Relaxed structures from a DFT study of Ba on Al's site in AlP (F-43m)

They can include metastable forms and reference structures, such as a clean host or a free molecule. Learned potentials proposed many of the starting structures, and made any amorphous part.

A periodic cell (Al63BaP64, atomic moments summing to 0.5 μB), relaxed in r2SCAN:
128
Lattice="-10.9567 0 10.9567 0 10.9567 10.9567 -10.9567 10.9567 0" pbc="T T T"
Al -5.433 5.426 0.012
Al -5.492 2.757 2.744
Al -8.228 5.508 2.73
Al -2.856 0.068 2.855
Al -10.995 8.116 2.885
P -4.112 4.121 4.111
P -6.853 6.863 4.104
P -9.601 9.595 4.101
P -12.329 12.348 4.124
Al -0.011 5.43 5.436
Al -5.478 0.023 5.479
Al -8.214 2.758 5.466
Al -2.743 2.758 5.491
Al -10.945 5.426 5.525
Al -5.479 5.491 5.478
Al -8.229 8.222 5.479
Al -5.477 10.933 5.48
Al -10.974 10.953 5.483
Al -8.219 13.671 5.47
P -6.846 4.121 6.845
P -9.587 6.845 6.85
P -4.106 6.863 6.851
P -12.332 9.576 6.85
P -6.856 9.581 6.854
P -15.062 12.337 6.851
P -9.594 12.318 6.851
P -12.33 15.077 6.865
Al -8.102 0.068 8.102
Al -5.465 2.759 8.213
Al -8.223 5.476 8.223
Al -2.73 5.509 8.227
Al -10.962 8.205 8.223
Al -5.481 8.22 8.227
Al -8.225 10.949 8.224
Al -13.7 10.951 8.214
Al -10.961 13.69 8.219
Al -5.469 13.67 8.22
Al -8.202 16.392 8.202
P -9.584 4.102 9.584
P -12.327 6.832 9.587
P -6.851 6.845 9.587
P -15.064 9.576 9.581
P -9.591 9.576 9.591
P -4.105 9.594 9.599
P -17.789 12.349 9.585
P -12.328 12.319 9.586
P -6.852 12.317 9.593
P -15.048 15.078 9.583
P -9.591 15.065 9.59
P -12.305 17.863 9.608
Al -5.521 5.43 10.946
Al -19.03 8.117 10.92
Al -16.43 10.954 10.94
Al -10.957 5.459 10.957
Al -2.883 8.121 10.991
Al -13.691 8.205 10.952
Al -8.223 8.205 10.962
Al -10.957 10.948 10.957
Al -5.484 10.952 10.973
Al -19.185 13.693 10.975
Al -13.694 13.69 10.953
Al -8.22 13.69 10.96
Al -10.958 16.438 10.956
Ba -10.941 21.198 10.974
P -12.33 4.102 12.329
P -15.063 6.845 12.327
P -9.587 6.832 12.327
P -17.812 9.595 12.313
P -12.324 9.576 12.323
P -6.851 9.575 12.333
P -15.063 12.318 12.32
P -9.586 12.318 12.328
P -4.126 12.347 12.329
P -17.807 15.043 12.326
P -12.324 15.065 12.324
P -6.865 15.077 12.329
P -9.61 17.861 12.304
P -20.471 12.41 12.398
P -15.148 17.706 12.351
P -12.819 20.151 12.818
Al -13.691 5.476 13.691
Al -16.435 8.222 13.685
Al -10.952 8.205 13.691
Al -13.69 10.95 13.689
Al -19.171 11 13.699
Al -8.214 10.95 13.7
Al -21.896 13.692 13.684
Al -16.444 13.671 13.695
Al -10.954 13.69 13.694
Al -19.18 16.406 13.691
Al -13.712 16.392 13.713
Al -16.456 19.151 13.708
P -9.585 15.077 15.049
P -12.327 6.845 15.063
P -15.06 9.58 15.058
P -9.581 9.575 15.064
P -17.785 12.301 15.085
P -12.32 12.317 15.063
P -6.852 12.336 15.062
P -20.545 15.043 15.064
P -15.073 15.025 15.074
P -17.808 17.769 15.063
P -15.122 20.519 15.123
P -12.351 17.702 15.152
Al -13.687 8.221 16.433
Al -10.941 10.952 16.43
Al -13.694 13.67 16.445
Al -16.435 16.406 16.436
Al -19.163 19.151 16.415
Al -13.707 19.151 16.458
P -20.52 17.706 17.723
P -17.748 20.519 17.749
P -12.315 9.594 17.809
P -15.082 12.299 17.789
P -9.585 12.347 17.788
P -17.797 15.026 17.798
P -12.324 15.037 17.812
P -15.061 17.767 17.809
Al -10.922 8.122 19.032
Al -13.696 10.997 19.176
Al -10.975 13.684 19.192
Al -13.689 16.403 19.182
Al -16.413 19.151 19.163
P -20.054 20.153 20.054
P -12.388 12.392 20.484
P -15.06 15.038 20.546
P -17.719 17.702 20.52
Al -13.68 13.685 21.896

A periodic cell (Al63BaP64, charge +2, atomic moments summing to 0.5 μB), relaxed in r2SCAN with forces of up to 0.14 eV/Å left:
128
Lattice="-10.9567 0 10.9567 0 10.9567 10.9567 -10.9567 10.9567 0" pbc="T T T"
Al -5.402 5.348 0.066
Al -2.747 5.461 2.749
Al -8.207 5.555 2.703
Al -10.974 13.651 2.722
Al -5.503 2.729 2.792
Al -10.936 8.169 2.859
Al -2.954 0.043 2.954
P -4.13 4.113 4.132
P -6.85 6.893 4.103
P -9.584 9.623 4.114
P -12.367 12.32 4.146
Al -8.231 2.87 5.437
Al -0.062 5.35 5.407
Al -2.791 2.728 5.506
Al -10.956 5.492 5.516
Al -5.477 5.521 5.478
Al -13.723 8.219 5.538
Al -8.22 8.241 5.49
Al -10.983 10.954 5.501
Al -8.224 13.653 5.462
Al -5.606 0.087 5.608
P -6.853 4.173 6.854
P -9.596 6.878 6.858
P -4.102 6.893 6.851
P -12.346 9.589 6.873
P -6.851 9.605 6.851
P -15.114 12.327 6.925
P -9.596 12.314 6.854
P -12.367 15.04 6.875
Al -8.153 0.454 8.155
Al -5.435 2.873 8.234
Al -8.234 5.516 8.236
Al -2.7 5.557 8.209
Al -10.971 8.22 8.242
Al -5.489 8.242 8.22
Al -8.229 10.95 8.23
Al -10.969 13.673 8.221
Al -5.459 13.652 8.226
Al -8.194 16.317 8.196
Al -11.017 2.79 8.256
Al -13.697 5.445 8.256
Al -16.357 8.088 8.302
Al -13.702 10.95 8.252
P -9.595 4.134 9.597
P -12.337 6.841 9.6
P -6.855 6.879 9.598
P -15.072 9.571 9.604
P -9.599 9.589 9.601
P -4.115 9.624 9.582
P -12.337 12.328 9.605
P -6.853 12.314 9.597
P -17.722 12.476 9.645
P -9.595 15.041 9.597
P -15.01 15.164 9.608
P -12.221 17.939 9.568
Ba -10.746 21.074 10.773
Al -18.878 8.112 10.866
Al -2.854 8.176 10.933
Al -10.93 16.465 10.931
Al -8.249 2.797 11.018
Al -10.976 5.472 10.979
Al -5.509 5.496 10.957
Al -13.693 8.199 10.979
Al -8.24 8.22 10.973
Al -16.406 10.979 10.958
Al -10.966 10.951 10.968
Al -5.499 10.954 10.985
Al -2.715 13.647 10.975
Al -13.682 13.73 10.956
Al -8.22 13.674 10.971
P -9.567 17.936 12.224
P -12.34 4.092 12.342
P -15.069 6.831 12.338
P -9.597 6.841 12.339
P -17.797 9.623 12.305
P -12.333 9.586 12.335
P -6.871 9.589 12.348
P -9.604 12.328 12.338
P -15.05 12.356 12.319
P -17.79 15.093 12.347
P -12.309 15.117 12.311
P -4.144 12.32 12.367
P -20.514 12.375 12.354
P -6.873 15.04 12.368
P -15.108 17.794 12.37
P -12.777 20.23 12.777
Al -8.253 5.448 13.7
Al -16.42 8.232 13.69
Al -10.976 8.199 13.695
Al -5.535 8.221 13.726
Al -19.177 11.022 13.692
Al -13.687 10.976 13.689
Al -8.25 10.95 13.703
Al -16.435 13.696 13.697
Al -10.953 13.73 13.684
Al -13.701 16.424 13.705
P -20.56 14.999 15.043
P -9.607 15.162 15.014
P -12.335 6.83 15.071
P -15.052 9.603 15.053
P -9.601 9.571 15.074
P -17.777 12.313 15.068
P -6.921 12.327 15.114
P -12.317 12.357 15.05
P -15.059 15.056 15.064
P -17.807 17.753 15.06
P -12.367 17.788 15.115
P -15.266 20.517 15.269
Al -8.298 8.089 16.361
Al -13.687 8.231 16.421
Al -16.427 10.949 16.431
Al -10.955 10.98 16.406
Al -13.693 13.695 16.439
Al -16.438 16.391 16.441
P -9.643 12.475 17.724
P -20.532 17.589 17.686
P -12.304 9.624 17.796
P -15.064 12.311 17.78
P -17.783 14.991 17.786
P -12.342 15.088 17.797
P -15.057 17.752 17.811
P -18.068 20.282 18.073
Al -10.863 8.119 18.881
Al -13.685 11.022 19.182
P -19.698 20.209 19.701
P -12.341 12.362 20.526
P -17.681 17.585 20.533
P -15.039 14.995 20.563

A periodic cell (Al26BaP27, charge +1), relaxed in r2SCAN:
54
Lattice="-8.2175 0 8.2175 0 8.2175 8.2175 -8.2175 8.2175 0" pbc="T T T"
Al -2.907 2.907 0.158
Al -5.369 5.381 0.432
Al -2.69 0.07 2.645
Al -0.066 2.667 2.602
Al -8.273 5.571 2.729
Al -5.519 2.701 2.949
Al -2.704 5.521 2.932
P -6.87 6.886 4.11
P -9.611 9.626 4.102
P -4.119 4.129 4.225
Al -10.906 5.573 5.347
Al -5.573 10.906 5.339
Al -13.444 8.129 5.436
Al -8.131 13.435 5.39
Al -8.319 2.887 5.509
Al -5.52 5.534 5.522
Al -8.241 8.247 5.462
Al -2.9 8.322 5.475
Al -10.939 10.957 5.538
P -9.608 6.872 6.837
P -6.864 9.621 6.837
P -6.874 4.149 6.88
P -4.13 6.892 6.884
P -12.312 9.574 6.911
P -9.553 12.344 6.911
Al -5.527 2.731 8.247
Al -8.249 5.518 8.227
Al -5.509 8.26 8.231
Al -2.741 5.524 8.263
Al -10.927 8.215 8.264
Al -8.201 10.946 8.266
P -15.117 9.594 9.515
P -12.327 12.319 9.521
P -9.658 4.222 9.637
P -6.876 6.886 9.596
P -9.556 9.573 9.646
P -4.212 9.664 9.649
P -9.624 15.091 9.589
P -12.248 6.895 9.744
P -6.881 12.262 9.756
Al -5.469 5.468 10.862
Al -13.806 8.283 10.909
Al -10.973 10.982 10.921
Al -8.196 8.213 11.043
P -15.093 12.233 12.111
P -12.256 15.094 12.142
P -12.385 9.601 12.222
P -9.589 12.373 12.248
P -9.509 6.889 12.528
P -6.883 9.507 12.561
P -12.624 12.622 14.77
P -14.251 14.244 14.753
P -10.099 10.089 14.873
Ba -8.119 7.973 15.549

A periodic cell (Al63BaP64, charge +1), relaxed in r2SCAN:
128
Lattice="-10.9567 0 10.9567 0 10.9567 10.9567 -10.9567 10.9567 0" pbc="T T T"
Al -2.895 2.893 0.044
Al -5.551 5.553 0.101
Al -8.113 8.118 0.414
Al -2.733 0.021 2.711
Al -5.509 2.776 2.758
Al -2.774 5.504 2.756
Al -11.022 8.254 2.795
Al -8.261 11.021 2.78
Al -8.234 5.441 2.877
Al -5.439 8.234 2.875
P -4.13 4.131 4.126
P -9.592 9.594 4.131
P -12.34 12.34 4.104
P -6.846 6.849 4.18
Al -5.407 0.055 5.371
Al -0.058 5.397 5.361
Al -8.243 13.684 5.445
Al -2.746 2.744 5.474
Al -10.964 5.504 5.496
Al -5.474 5.473 5.538
Al -13.689 8.239 5.452
Al -8.234 8.235 5.52
Al -10.973 10.97 5.474
Al -5.511 10.963 5.489
Al -8.224 2.691 5.584
Al -2.692 8.224 5.58
P -12.331 9.592 6.846
P -15.065 12.334 6.845
P -9.594 12.331 6.845
P -12.335 15.067 6.845
P -6.851 4.098 6.901
P -9.592 6.853 6.874
P -4.098 6.853 6.899
P -6.852 9.594 6.875
Al -16.347 8.288 8.091
Al -18.903 10.858 8.12
Al -8.291 16.345 8.089
Al -10.862 18.896 8.102
Al -11.021 2.816 8.227
Al -13.705 5.506 8.216
Al -10.964 8.228 8.226
Al -13.687 10.967 8.208
Al -8.23 10.965 8.226
Al -2.821 11.027 8.22
Al -16.424 13.681 8.244
Al -10.967 13.688 8.206
Al -5.511 13.703 8.214
Al -13.681 16.429 8.243
Al -8.229 5.482 8.251
Al -5.48 8.231 8.251
P -9.595 4.106 9.61
P -12.336 6.857 9.595
P -6.851 6.854 9.603
P -15.065 9.594 9.579
P -9.592 9.593 9.596
P -4.102 9.599 9.611
P -17.802 12.295 9.627
P -12.326 12.328 9.591
P -6.858 12.337 9.596
P -15.045 15.049 9.607
P -9.595 15.068 9.58
P -12.292 17.81 9.628
Al -5.476 5.469 10.948
Al -10.975 5.479 10.965
Al -13.695 8.231 10.955
Al -8.223 8.223 10.965
Al -16.404 10.951 10.982
Al -10.958 10.959 10.961
Al -5.48 10.976 10.968
Al -19.193 13.691 11.011
Al -13.68 13.683 10.981
Al -8.232 13.697 10.956
Al -10.949 16.409 10.983
Al -13.704 19.185 11.017
P -12.371 4.151 12.343
P -9.596 6.85 12.324
P -12.333 9.595 12.331
P -6.849 9.597 12.325
P -9.593 12.335 12.332
P -4.153 12.373 12.347
P -17.782 15.06 12.308
P -6.915 15.11 12.349
P -15.069 17.774 12.312
P -15.105 6.914 12.35
P -15.043 12.313 12.357
P -20.522 12.36 12.364
P -12.309 15.048 12.358
P -12.388 20.505 12.398
P -17.729 9.633 12.465
P -9.632 17.737 12.467
Al -10.977 2.715 13.649
Al -8.223 5.452 13.659
Al -10.963 8.217 13.688
Al -5.459 8.219 13.662
Al -13.675 10.95 13.738
Al -8.217 10.964 13.69
Al -16.438 13.69 13.695
Al -10.948 13.676 13.739
Al -13.692 16.434 13.698
P -20.559 15.032 15.005
P -17.782 17.777 14.999
P -15.045 20.554 15.018
P -12.36 6.882 15.065
P -9.595 9.595 15.055
P -17.799 12.329 15.073
P -12.304 12.305 15.121
P -6.883 12.361 15.068
P -15.057 15.054 15.052
P -12.332 17.792 15.083
P -15.01 9.602 15.162
P -9.6 15.01 15.164
Al -8.191 8.189 16.326
Al -13.7 13.7 16.439
Al -16.431 16.428 16.396
Al -10.928 10.931 16.488
P -20.528 17.676 17.594
P -17.686 20.527 17.603
P -15.113 12.344 17.77
P -17.802 15.046 17.753
P -12.343 15.107 17.778
P -15.048 17.796 17.757
P -12.233 9.585 17.951
P -9.582 12.23 17.959
P -19.678 19.675 20.186
P -18.05 18.048 20.26
P -12.665 12.666 20.397
P -15.229 15.226 20.531
Ba -10.725 10.645 21.167

A periodic cell (Al26BaP27, atomic moments summing to 0.5 μB), relaxed in r2SCAN with forces of up to 0.18 eV/Å left:
54
Lattice="-8.2175 0 8.2175 0 8.2175 8.2175 -8.2175 8.2175 0" pbc="T T T"
Ba -8.076 7.981 0.828
P -6.865 6.853 4.028
P -9.56 9.553 4
P -4.105 4.118 4.055
Al -2.715 2.726 5.385
Al -5.479 5.479 5.421
Al -8.219 8.207 5.443
Al -5.459 10.953 5.507
P -6.837 4.123 6.804
P -9.576 6.846 6.825
P -4.12 6.837 6.813
P -12.285 9.583 6.771
P -6.858 9.568 6.83
P -9.579 12.302 6.788
Al -5.406 2.772 8.091
Al -2.818 5.369 8.104
Al -8.201 5.476 8.199
Al -10.947 8.223 8.19
Al -5.484 8.191 8.201
Al -8.23 10.944 8.195
P -9.57 4.125 9.578
P -6.838 6.831 9.581
P -12.323 6.872 9.576
P -9.579 9.575 9.575
P -4.118 9.572 9.562
P -12.326 12.279 9.597
P -6.874 12.341 9.562
P -14.566 10.055 9.953
P -10.12 14.513 9.994
Al -10.933 5.502 10.94
Al -5.486 10.955 10.923
Al -8.168 2.858 11.001
Al -8.202 8.207 10.953
Al -2.878 8.173 11.012
Al -10.942 10.915 10.977
Al -13.699 13.669 10.96
Al -13.519 8.263 11.07
Al -8.267 13.501 11.082
P -9.569 6.858 12.331
P -6.839 9.593 12.307
P -9.599 12.203 12.447
P -15.044 12.36 12.398
P -12.378 15.026 12.384
P -12.22 9.583 12.456
Al -5.493 8.205 13.682
Al -16.402 13.725 13.708
Al -10.966 13.664 13.722
Al -10.849 8.227 13.79
Al -8.216 10.857 13.773
P -14.959 15.004 14.974
P -12.307 12.301 15.104
P -9.542 9.574 15.156
Al -10.921 10.931 16.421
Al -13.673 13.689 16.394

A periodic cell (Al26BaP27, charge +2, atomic moments summing to 0.5 μB), relaxed in r2SCAN with forces of up to 0.11 eV/Å left:
54
Lattice="-8.2175 0 8.2175 0 8.2175 8.2175 -8.2175 8.2175 0" pbc="T T T"
Al -2.689 2.74 0.095
Al -5.502 2.924 2.711
Al -2.854 0.267 2.876
Al -8.275 5.433 2.954
P -4.098 4.219 4.11
P -6.866 6.901 4.12
P -9.582 9.691 4.181
Al -5.308 0.227 5.336
Al -8.104 2.724 5.52
Al -2.703 2.902 5.507
Al -10.877 5.392 5.54
Al -5.483 5.535 5.493
Al -8.232 8.246 5.5
Al -2.754 8.2 5.454
Al -5.463 10.883 5.455
P -9.572 6.848 6.848
P -12.242 9.677 6.831
P -6.811 4.137 6.863
P -4.109 6.888 6.892
P -6.863 9.62 6.868
P -9.531 12.508 6.901
Al -5.56 2.643 8.204
Al -13.485 5.437 8.156
Al -8.202 5.482 8.22
Al -10.923 8.242 8.191
Al -5.502 8.247 8.237
Al -8.215 11.014 8.214
Ba -8.293 15.43 8.158
Al -2.954 5.394 8.298
P -15.152 9.523 9.492
P -6.908 12.522 9.527
P -9.563 4.144 9.614
P -6.826 6.843 9.592
P -12.306 6.899 9.559
P -9.555 9.613 9.563
P -4.186 9.681 9.609
P -12.408 12.159 9.589
P -10.204 14.777 10.211
Al -8.211 2.657 10.863
Al -10.933 5.54 10.944
Al -8.182 8.242 10.922
Al -13.757 8.255 10.885
Al -13.741 13.585 10.893
Al -10.967 10.876 10.964
P -6.804 9.664 12.243
P -15.05 12.176 12.237
P -9.532 6.889 12.319
P -12.343 9.516 12.302
P -12.288 14.883 12.297
P -9.592 12.18 12.403
Al -8.13 5.4 13.483
P -14.459 14.784 14.466
P -9.68 9.724 14.967
P -12.245 12.195 15.043

A periodic cell (Al63BaP64, charge +2, atomic moments summing to 0.5 μB), relaxed in r2SCAN:
128
Lattice="-10.9567 0 10.9567 0 10.9567 10.9567 -10.9567 10.9567 0" pbc="T T T"
Al -5.441 5.427 0.028
Al -2.758 2.774 0.072
Al -8.229 5.527 2.723
Al -2.736 5.481 2.745
Al -5.508 2.777 2.759
Al -2.875 0.13 2.895
Al -10.988 8.127 2.913
P -4.111 4.123 4.116
P -6.852 6.867 4.1
P -9.596 9.596 4.111
P -12.322 12.355 4.148
Al -8.191 2.773 5.442
Al -10.969 16.358 5.424
Al -5.474 0.029 5.477
Al -2.746 2.767 5.503
Al -10.921 5.422 5.514
Al -5.479 5.497 5.474
Al -13.693 8.172 5.528
Al -8.221 8.215 5.482
Al -10.97 10.944 5.497
Al -5.491 10.917 5.46
Al -8.219 13.649 5.464
P -6.834 4.118 6.839
P -9.584 6.838 6.849
P -15.056 12.32 6.847
P -4.1 6.86 6.851
P -12.328 9.564 6.854
P -6.852 9.578 6.856
P -9.593 12.311 6.853
P -12.326 15.078 6.872
Al -8.054 0.119 8.074
Al -10.88 2.772 8.192
Al -5.447 2.762 8.203
Al -13.675 5.446 8.234
Al -8.204 5.477 8.212
Al -2.729 5.508 8.225
Al -16.382 8.176 8.214
Al -10.953 8.198 8.224
Al -5.488 8.202 8.218
Al -13.691 10.941 8.217
Al -8.227 10.94 8.223
Al -2.784 10.91 8.167
Al -10.962 13.678 8.219
Al -5.48 13.652 8.223
Al -8.197 16.356 8.2
P -9.557 4.108 9.595
P -12.321 6.827 9.586
P -6.843 6.833 9.591
P -15.053 9.565 9.58
P -9.585 9.566 9.589
P -4.109 9.575 9.614
P -12.322 12.306 9.586
P -6.856 12.309 9.596
P -17.761 12.353 9.582
P -15.036 15.073 9.582
P -9.594 15.054 9.592
P -12.294 17.877 9.618
Ba -11.08 21.044 10.847
Al -19.004 8.131 10.924
Al -16.412 10.945 10.937
Al -13.689 13.676 10.947
Al -16.488 16.352 10.937
Al -10.951 5.464 10.954
Al -2.927 8.078 11.005
Al -13.684 8.198 10.954
Al -8.223 8.192 10.956
Al -10.954 10.933 10.953
Al -5.502 10.944 10.973
Al -19.197 13.651 10.978
Al -8.224 13.682 10.963
Al -10.956 16.427 10.955
P -12.311 4.111 12.349
P -15.06 6.839 12.323
P -9.579 6.821 12.328
P -17.798 9.597 12.312
P -12.319 9.567 12.323
P -6.851 9.561 12.33
P -20.569 12.309 12.294
P -15.057 12.311 12.317
P -9.585 12.306 12.323
P -4.155 12.344 12.342
P -17.818 15.011 12.325
P -12.318 15.053 12.317
P -6.878 15.081 12.329
P -9.63 17.895 12.284
P -15.163 17.666 12.374
P -12.863 20.19 12.852
Al -16.427 8.216 13.687
Al -10.951 8.193 13.683
Al -13.687 10.939 13.681
Al -8.216 10.939 13.69
Al -19.205 10.987 13.66
Al -16.448 13.647 13.692
Al -21.884 13.654 13.665
Al -10.946 13.68 13.685
Al -19.184 16.381 13.683
Al -13.711 16.352 13.715
Al -16.481 19.123 13.698
P -20.542 15.012 15.049
P -9.579 15.077 15.03
P -12.315 6.836 15.066
P -15.053 9.576 15.057
P -9.578 9.562 15.055
P -17.809 12.279 15.061
P -12.314 12.308 15.053
P -6.848 12.319 15.056
P -15.076 15 15.075
P -17.808 17.737 15.057
P -12.368 17.69 15.146
P -15.113 20.463 15.115
Al -13.69 8.203 16.421
Al -10.934 10.945 16.407
Al -13.688 13.649 16.43
Al -16.432 16.383 16.434
Al -19.165 19.128 16.384
P -20.49 17.674 17.706
P -17.742 20.468 17.744
P -12.294 9.576 17.799
P -15.085 12.296 17.783
P -9.563 12.342 17.755
P -17.792 15.003 17.791
P -12.331 15.03 17.804
P -15.056 17.74 17.81
Al -10.906 8.083 18.989
P -20.03 20.2 20.02
P -12.505 12.522 20.359
P -15.062 15.03 20.536
P -17.724 17.698 20.497

A periodic cell (Al63BaP64, charge +2, atomic moments summing to 0.5 μB), relaxed in r2SCAN:
128
Lattice="-10.9567 0 10.9567 0 10.9567 10.9567 -10.9567 10.9567 0" pbc="T T T"
Al -2.873 5.51 2.726
Al -0.447 2.799 2.811
Al -5.556 8.25 2.758
Al -8.096 11.042 3.048
P -4.17 4.103 4.117
P -6.891 6.854 4.117
P -9.623 9.611 4.119
P -12.478 12.261 4.19
Al -0.125 5.384 5.4
Al -2.878 2.708 5.527
Al -10.951 5.473 5.504
Al -5.525 5.475 5.489
Al -13.704 8.21 5.497
Al -8.237 8.22 5.499
Al -2.732 8.172 5.466
Al -10.986 10.949 5.514
Al -5.347 10.886 5.576
Al -8.093 13.602 5.565
P -4.107 6.818 6.831
P -12.341 14.975 6.814
P -6.892 4.105 6.866
P -9.602 6.858 6.871
P -12.358 9.592 6.875
P -6.833 9.566 6.854
P -15.172 12.299 6.915
P -9.575 12.299 6.851
Al -0.045 8.02 8.034
Al -13.7 5.467 8.237
Al -8.233 5.489 8.236
Al -16.431 8.206 8.231
Al -10.98 8.217 8.235
Al -5.46 8.199 8.217
Al -8.204 10.922 8.231
Al -13.733 10.954 8.242
Al -10.946 13.657 8.224
Al -5.452 13.653 8.232
Al -13.69 16.404 8.183
Al -8.223 16.366 8.206
Al -5.559 2.747 8.268
Al -2.689 10.941 8.266
P -9.62 4.117 9.62
P -6.828 6.836 9.585
P -12.357 6.859 9.609
P -15.118 9.602 9.618
P -9.589 9.567 9.593
P -4.098 9.568 9.585
P -12.327 12.306 9.587
P -6.846 12.304 9.587
P -15.043 15.035 9.561
P -9.594 15.038 9.589
P -12.325 17.769 9.562
P -17.934 12.348 9.707
Al -8.199 8.207 10.947
Al -2.791 13.644 10.908
Al -10.959 16.414 10.948
Al -16.312 16.499 10.907
Al -10.982 5.501 10.967
Al -13.732 8.226 10.969
Al -10.955 10.937 10.958
Al -5.478 10.928 10.952
Al -16.462 10.985 10.994
Al -13.674 13.688 10.955
Al -8.219 13.665 10.958
Al -5.492 16.387 10.967
Al -8.159 19.054 10.989
Al -13.675 19.176 10.953
Al -8.128 3.019 11.062
Ba -21.12 11.102 11.235
P -12.474 4.18 12.278
P -9.574 6.834 12.324
P -15.165 6.896 12.315
P -12.33 9.57 12.326
P -6.845 9.566 12.328
P -15.042 12.318 12.33
P -9.591 12.306 12.327
P -4.144 12.316 12.332
P -12.318 15.057 12.331
P -6.882 15.058 12.334
P -17.591 15.172 12.343
P -15.011 17.814 12.331
P -9.625 17.809 12.34
P -17.924 9.687 12.355
P -12.41 20.488 12.394
P -20.196 13.162 13.181
Al -8.092 5.539 13.621
Al -10.947 8.206 13.678
Al -13.676 10.943 13.704
Al -8.219 10.936 13.688
Al -2.824 10.891 13.685
Al -16.322 13.712 13.731
Al -10.954 13.679 13.697
Al -5.521 13.677 13.695
Al -13.66 16.443 13.708
Al -8.247 16.427 13.706
Al -16.416 19.16 13.678
Al -11.029 19.166 13.719
P -20.281 14.764 14.785
P -12.342 6.799 14.996
P -15.045 9.549 15.051
P -9.593 9.57 15.059
P -12.317 12.315 15.074
P -6.882 12.318 15.075
P -14.999 15.077 15.104
P -9.607 15.061 15.072
P -17.765 17.798 15.079
P -12.318 17.791 15.115
P -15.107 20.514 15.102
P -17.579 12.331 15.208
Al -8.23 8.184 16.393
Al -10.957 10.933 16.431
Al -5.512 10.947 16.423
Al -8.247 13.695 16.438
Al -16.396 16.427 16.449
Al -13.656 13.682 16.472
P -20.523 17.608 17.634
P -12.322 9.55 17.786
P -9.628 12.337 17.814
P -17.758 15.053 17.821
P -12.315 15.085 17.823
P -15.06 17.803 17.831
P -17.811 20.498 17.788
P -14.995 12.304 17.853
Al -8.184 10.999 19.086
Al -11.021 13.691 19.203
P -20.22 20.111 20.116
P -15.085 15.06 20.543
P -17.787 17.744 20.518
P -12.344 12.342 20.55

A periodic cell (Al26BaP27, charge +3), relaxed in HSE06 with forces of up to 0.10 eV/Å left:
54
Lattice="-8.2175 0 8.2175 0 8.2175 8.2175 -8.2175 8.2175 0" pbc="T T T"
P -6.91 6.995 3.916
P -4.2 4.136 4.013
P -9.498 9.697 3.982
Al -2.89 2.66 5.314
Al -5.551 5.582 5.299
Al -8.198 8.313 5.411
Al -0.521 5.442 5.492
Al -10.868 5.516 5.471
Al -2.622 8.22 5.68
Al -5.308 10.947 5.651
P -6.94 4.268 6.685
P -12.482 9.493 6.747
P -4.211 6.841 6.8
P -9.555 6.956 6.797
P -6.841 9.626 6.834
P -9.827 12.138 6.868
Al -5.522 2.908 7.867
Al -2.909 5.428 8.108
Al -10.995 8.244 8.145
Al -5.361 13.458 8.143
Al -8.214 5.587 8.186
Al -5.476 8.257 8.212
Al -8.255 10.923 8.201
Al -10.755 2.663 8.272
Ba -15.583 7.905 8.521
P -12.46 6.926 9.462
P -4.095 9.639 9.539
P -6.909 12.35 9.512
P -9.551 4.249 9.604
P -6.832 6.892 9.583
P -9.643 9.573 9.554
P -9.849 14.82 9.59
P -12.655 12 9.865
P -14.379 10.482 10.096
Al -2.681 8.281 10.83
Al -11.093 5.525 10.863
Al -8.256 8.213 10.92
Al -5.532 10.956 10.876
Al -8.3 13.656 10.921
Al -5.41 5.66 10.982
Al -13.473 8.357 11.113
Al -10.871 10.889 11.063
Al -8.178 3.162 11.153
P -9.742 6.897 12.243
P -6.914 9.604 12.257
P -12.151 15.144 12.272
P -9.551 12.32 12.353
P -12.153 9.593 12.536
P -14.757 12.707 12.748
Al -5.511 8.144 13.432
Al -8.265 10.902 13.714
P -14.823 14.327 14.345
P -12.057 12.275 15.12
P -9.397 9.52 15.192

A periodic cell (Al26BaP27, charge +2, net moment 1 μB), relaxed in HSE06 with forces of up to 0.13 eV/Å left:
54
Lattice="-8.2175 0 8.2175 0 8.2175 8.2175 -8.2175 8.2175 0" pbc="T T T"
Al -2.639 2.61 0.062
Al -0.073 2.628 2.649
Al -5.488 2.94 2.679
Al -8.243 5.456 2.906
Al -3.028 0.119 3.015
P -4.103 4.232 4.101
P -6.87 6.929 4.107
P -9.656 9.618 4.175
Al -5.43 0.504 5.432
Al -2.673 2.948 5.484
Al -5.494 5.558 5.477
Al -8.254 8.237 5.509
Al -5.469 10.874 5.466
Al -8.239 2.743 5.571
Al -10.911 5.361 5.596
P -6.849 4.176 6.837
P -4.128 6.933 6.847
P -9.604 6.852 6.864
P -6.879 9.608 6.87
P -12.21 9.794 6.892
P -9.475 12.562 6.865
Al -13.405 5.417 8.126
Ba -8.06 15.416 8.137
Al -5.553 2.774 8.218
Al -8.237 5.475 8.234
Al -2.901 5.485 8.217
Al -5.517 8.238 8.246
Al -10.924 8.273 8.205
Al -8.198 11.045 8.195
P -15.072 9.601 9.535
P -6.866 12.547 9.482
P -9.61 4.119 9.601
P -12.313 6.926 9.553
P -6.869 6.853 9.598
P -4.187 9.621 9.646
P -9.557 9.667 9.553
P -12.354 12.291 9.62
P -10.164 14.77 10.153
Al -5.602 5.369 10.914
Al -10.938 5.55 10.936
Al -13.716 8.288 10.922
Al -8.206 8.274 10.921
Al -10.964 10.921 10.97
P -6.895 9.787 12.215
P -15.094 12.126 12.234
P -9.559 6.93 12.306
P -12.307 9.544 12.32
P -9.612 12.264 12.374
P -12.625 14.806 12.627
Al -8.12 5.444 13.413
Al -10.903 8.294 13.736
P -14.271 14.801 14.282
P -9.502 9.552 15.12
P -12.225 12.113 15.087
